crystal  symmetry  system  theory  remark  result  experimental value
rhombohedral ordered Cd0.5Zn0.5Se0.5Te0.5  R3m, #160  -  DFT (LDA)  -  volume 26.7 Å³ per atom  -
hexagonal Mg3La3RuPd2  P-62m, #189  -  DFT-HSE06  -  near-Fermi-level density of states (DOS, window half-width ≈ 0.2 eV) 0.567 states/eV per atom  -
rhombohedral Mg4Pt2PdZn  R-3m, #166  -  DFT-HSE06  -  formation enthalpy -0.75 eV/atom  -
rhombohedral tetrapotassium cadmium hexachloride (K4CdCl6)  R-3c, #167  +3% biaxial strain in the (0001) plane, other dimensions held  revM06  -  calculated bandgap 6.79 eV  -
tetragonal ZrNbFe2Ir2Ga2  P-4m2, #115  -  PBEsol+DMFT  -  largest persistent d-electron local moment in the paramagnet 0.721 μ_B; largest instantaneous d-shell moment m_inst 1.824 μ_B; QP mass enhancement 2.090  -
monoclinic ordered Cu2CdGeSe0.5S0.5Te3  Cm, #8  -1.5% biaxial strain in the (001) plane  DFT-PBEsol  -  d_max from Se to its first coordination shell 2.643 Å; strain component in the direction normal to (001) 1.385 %  -
TiVSn2S8  P2/m  -1% biaxial strain in the (001) plane  r2SCAN+D3(BJ)  -  magnetic moment 0.08 μB/atom  -
cubic Pb3ZnS4  P-43m, #215  -  DFT (LDA)  -  volume 29.2 Å³ per atom  -
Cd3HfRh8  P3m1  -  PET-MAD-S 1.6 (machine-learned potential)  -  volume 16.2 Å³ per atom  -
cubic MgNbNi2  Fm-3m, #225  -  PET-OMat-S (machine-learned potential)  -  volume 14.2 Å³ per atom  -
corundum-type In2O3  R-3c  -  vdW-DF3-opt2  -  volume 13.0 Å³ per atom  volume = 12.61 Å³/atom (diffraction)
tetragonal HfZr4C4P  I4/mmm, #139  -  DFT (LDA)  -  calculated bandgap 0.00 eV  -
monoclinic K2HgSnS4  C2, #5  -  DFT-PBEsol  doubtful  harmonic average of the effective mass of holes over crystal directions 2.776 m_0  -
VMo2TaSe8  P3m1  -  DFT-HSE06  -  calculated bandgap 0.00 eV  -
tetragonal HfNi4Zn2Ge  P4/mmm, #123  -  DFT-PBEsol  without LO-TO splitting  maximum zone-center phonon frequency (no LO-TO splitting) 252 cm⁻¹  -
fcc iridium  Fm-3m, #225  -1.5% biaxial strain in the (110) plane  DFT-r2SCAN  -  volume 14.0 Å³ per atom  unstrained Ir (Fm-3m): volume = 14.15 Å³/atom (diffraction)